DFT results

With DFT-PBEsol, we obtain for Co2Ag2Cu [R3m] a net magnetic moment μ of 0.66 μB per atom. Calculations on a neutral V-on-Mo antisite (next to 8 Mo) in VMo6 [R-3m] (28-atom cell, Mo-rich) with DFT-HSE06 (remark: doubtful: it includes the strain energy of another functional's geometry) yield an energy of formation of 0.15 eV. With r2SCAN+D3(BJ)-ATM, we obtain for the (10-10) surface of Rb2AgRhCl6 [P-3m1] (12.0 Å film) a surface energy per unit area of 0.19 J/m². With DFT-r2SCAN, we obtain for tetragonal MgZn$_2$Te$_3$ [I$\bar{4}$m2, no. 119] a unit-cell parameter a of 4.394 angstrom and a lattice parameter c of 18.81 angstrom. With DFT-HSE06, we obtain for PtTe [R-3m] an electronic density of states near the Fermi level (within about 0.4 eV) of 0.376 states/eV per atom. Calculations on the V$_\text{In}^{×}$ defect in orthorhombic InAsO$_4$ [Cmcm, no. 63] (36-atom host supercell, chemical potentials taken from the elemental phases) with DFT-PBEsol yield an energy of formation of 9.18 eV. Calculations on the Si$_\text{Li}$ defect (site 3 of 3) in rhombohedral Li$_7$TaO$_6$ [R3, no. 146] (3.57% Si-doped) with DFT-PBEsol (remark: doubtful: two programs disagree under PBEsol) yield a largest local spin magnetic moment μ$_{spin}$ of 0.316 Bohr magnetons. Calculations on the (0 0 1) facet of monoclinic KICl$_2$ [C2/c, no. 15] (film 17.3 angstroms in thickness) with DFT-r2SCAN yield an E$_{vac}$ − E$_{VBM}$ of 6.68 eV. With DFT-r2SCAN, we obtain for cubic LaScAl$_2$ [Fm$\bar{3}$m, no. 225] an electronic density of states near the Fermi level (within about 0.4 eV) of 0.451 states/eV per atom. Calculations on Cu substituting for Ni in RhNiP [P4/nmm] (1 in 8) with DFT-PBEsol (remark: doubtful) yield an electronic density of states near the Fermi level (within about 0.4 eV) of 0.236 states/eV per atom. Calculations on tetragonal ZrHfO$_4$ [I4$_1$/a, no. 88] with SCAN yield a calculated bandgap energy of 4.87 eV. In experiments on RhGa3 (P42/mnm), the formation enthalpy is -179.6 kJ/mol (powder, high-temperature direct synthesis calorimetry). With PET-MAD-S 1.6 (machine-learned potential), we obtain for tetragonal RhGa$_3$ [P4$_2$/mnm, no. 136] a heat of formation of -0.43 eV/atom.